formula	space group	case	theory	remark	result	experiment
In₂NZr₆	Fm-3m	oxygen interstitial (Oᵢ)	r²SCAN	-	binding energy of one added O atom 5.98 eV; volume that one added O atom takes up 0.3 Å³; change of the cell's net moment with one O atom added -7.96 μB	-
Cu₃MnTe₄	P-43m	-	r²SCAN	-	shear modulus 15 GPa; Young's modulus 39 GPa	-
strontium tantalum oxynitride(100) surface	P4/mmm	-	r2SCAN+rVV10	-	surface energy 1.60 J/m2	-
orthorhombic magnesium silicon nitride(210) surface	-	-	r²SCAN	-	surface energy 2.25 J/m2	-
Fe₃Pd₈(113) surface	C2/m	-	r²SCAN	-	adsorption energy of CO by r2SCAN -1.482 eV	-
NaNi5As3	Cmcm	-	r²SCAN	-	shear modulus 49 GPa; Young's modulus 129 GPa	-
GaPO4	C2221	(110) surface	r²SCAN	-	surface energy 1.00 J/m2	-
FeNi₇	Fm-3m	aluminum interstitial (Alᵢ)	r²SCAN	-	change of the cell's net moment with one Al atom added -1.42 μB	-
Ag₃Ca₃Zn₈(011) surface	Immm	-	r2SCAN+rVV10	-	work function 3.69 eV	-
GePd₆Sr₂	C2/m	nitrogen interstitial (Nᵢ)	r²SCAN	-	binding energy of one added N atom -1.20 eV; volume that one added N atom takes up 12.2 Å³; change of the cell's net moment with one N atom added 0.00 μB	-
Hf₆NiSb₂(10-10) surface	P-62m	slab: large	BEEF-vdW, on RPBE's structures	-	adsorption energy of O by BEEF-vdW -3.66 eV	-
Al₂Te₆Zn₃	R3	-	HSE06	-	calculated band gap 2.44 eV	-
LaAu11Zn	C2/m	-	r²SCAN	-	formation energy -0.29 eV/atom	-
Bi₈Ca₈Cl₄₈K₇Pb	P-1	-	HSEsol	-	formation energy -1.77 eV/atom	-
CaO₄Y₂	Fd-3m	-	HSE06	-	least vertical distance from the electrons' band to the next, near its edge, in HSE06, up to 5 eV 0.04 eV	-
BeS₅Zn₄(100) surface	I-4m2	-	r²SCAN	on (100), next to S and Zn	barrier to splitting adsorbed H2 in r2SCAN 1.47 eV; barrier to splitting gaseous H2 in r2SCAN 1.396 eV; energy of H2's fragments side by side in r2SCAN 1.19 eV; transition-state energy for splitting H2 in r2SCAN 1.40 eV	-
HfN₂Sc	R-3m	-	PBEsol	-	density 9.28 g/cm³; energy above competing phases -3 meV/atom; states at Fermi level 0.22 per eV per atom	-
Br₁₂Ca₇Te	R-3	-	r2SCAN+rVV10	-	volume 33.8 Å³/atom	-
FeAs2O6	P-31m	-	r2SCAN+U	-	density 5.47 g/cm³; energy above competing phases -22 meV/atom	-
GeO₈Sn₃	Immm	-	the study of doping limits (r2SCAN, against HSE06's band edges)	-	n-type doping limit below the conduction-band bottom -2.14 eV; p-type doping limit above the valence-band top 0.79 eV	-
AlC₂Nb₄	P6₃/mmc	-	PBEsol	-	magnetic moment 0.00 μB/atom	-
GeIrSc	Pnma	-	r2SCAN+rVV10	-	density 10.37 g/cm³; energy above competing phases -66 meV/atom; cohesive energy 6.31 eV/atom; states at Fermi level 0.24 per eV per atom	-
ε-tantalum mononitride(11-22) surface	P-62m	-	r2SCAN+rVV10	-	surface energy 3.08 J/m2	-
MnO₄Sc₂	Fd-3m	-	r²SCAN	-	volume 12.3 Å³/atom	-
LaNbO₆Te(10-1) surface	P-1	-	r²SCAN	-	surface energy 0.71 J/m2	-
SrAuIn2	Cmcm	(170) surface	r²SCAN	-	surface energy 0.69 J/m2	-
MnP-type cobalt arsenide	-	-	r²SCAN	another defect is cheaper	energy of the cheapest swap of two unlike atoms 3.30 eV	-
BaC₂N₄Zn	Pbca	-	r²SCAN	-	elongation of the equilibrium shape 1.36; flatness of the equilibrium shape 1.07; share of the equilibrium shape on its main form of face 30 %; mean surface energy of the equilibrium shape 0.56 J/m²; formation energy of a 5 nm particle -0.512 eV per atom; sphericity of the equilibrium shape 0.897	-
Mg₅NdNi	Cmcm	-	PBEsol	-	volume 21.5 Å³/atom	volume 22.02 Å³/atom (293 K, diffraction)
V6Si5	Ibam	(011) surface	r²SCAN	-	surface energy 2.32 J/m2	-
MgCl2·2H2O	C2/m	-	a hybrid's calculation of manganese's light (HSE06 ΔSCF on r2SCAN+U's structure, scaled to measurement)	-	energy of Mn²⁺'s emission 1.86 eV	-
AgIn₂PSe₂	I-4m2	-	HSE06	-	calculated least direct gap 0.86 eV; calculated band gap with spin-orbit coupling 0.79 eV	-